Calculations on RbBrF2 in #166 (ε_biax = -1.5% in the (0001) plane) with SevenNet-l3i5 (machine-learned potential) (remark: doubtful: it relaxed to a cell whose proportions differ from the given one's by over 8%) yield an E(ε) − E(0) of 0.610 meV/atom and a mean in-plane stress (negative in compression) of -0.216 GPa.
Calculations on L12 InPt3 in #221 (ε_biax = +0.8% in the (111) plane) with r2SCAN+D3(BJ) yield a mean atomic volume of 16.1 Å³ per atom. Experiment gives unstrained InPt3 (Pm-3m) a volume of 15.86 Å³/atom (diffraction).
Calculations on ordered Sn0.25Si0.25Ge0.5 in #31 with PET-OMat-S (machine-learned potential) yield a highest Γ-point phonon frequency of the simulation cell of 365.7 cm⁻¹ and an excess enthalpy over a mechanical mixture of Pmna SnGe and Pmna SiGe of 36.54 meV/atom.
Calculations on Zr2AlB6 in R-3m with PET-OMAD-S (machine-learned potential) yield a G_VRH of 176.6 GPa, a Young's modulus (Voigt–Reuss–Hill average) of 413.8 GPa, a highest Γ-point phonon frequency of the simulation cell of 860.0 cm⁻¹, an excess enthalpy over a mechanical mixture of P6/mmm ZrB2 and P6/mmm AlB2 of 37.19 meV/atom, a Hill-averaged Poisson ratio of 0.172 and a longitudinal sound speed in the polycrystalline material of 9.217 km s⁻¹.
With r2SCAN+D4, we obtain for In4AlAs4Sb in R3m (remark: doubtful: the gap is so narrow that the bands may be inverted) a directionally averaged hole effective mass (harmonic mean) of 0.069 m₀.
With r2SCAN meta-GGA, we obtain for Cs2Na2SeTe in P4mm a static dielectric constant κ of 8.3.
With vdW-DF-cx, we obtain for SnCu4Ag in #216 a DOS within ~0.2 eV of EF of 0.390 states/eV per atom.
Calculations on AlTe in #160 with DFT-LDA yield a mean atomic volume of 29.8 Å³ per atom.
With HSE06 hybrid DFT, we obtain for chalcopyrite CuBS2 (ε_biax = +3% in the (110) plane) a calculated Eg (direct) of 2.943 eV. In the lab, CuBS2 (I-42d) shows an optical gap of 3.61 eV (at an unstated temperature, by diffuse reflectance, on a powder).
With DFT (PBEsol), we obtain for Al5Ag4Ni in #123 a lowest zone-centre optic mode frequency (negative when imaginary) of 28.34 cm⁻¹.
Calculations on ilmenite-type SnMgO3 in #148 with DFT (PBEsol) yield a ⟨ε∞⟩ of 3.934 and a long-wavelength index of refraction (isotropic average) of 1.984.
With r2SCAN+rVV10, we obtain for NbLaBa2O6 in #87 (-0.8% strain applied along the [100] axis) a calculated band gap of 3.57 eV.
Calculations on HfNbSiN in R3m with DFT (PBEsol) yield a Debye temperature from elastic constants of 355.4 K.
With DFT (PBEsol), we obtain for LiYS2 in I-42d an electron effective mass of 0.79 m₀.
Calculations on PbTiCa2O6 in #225 with HSE06 hybrid DFT yield an electron effective mass of 0.38 m₀.
With HSE06 hybrid DFT, we obtain for RuNiPd8V2 in #12 (+0.8% strain applied along the [010] axis) a calculated band gap of 0.00 eV.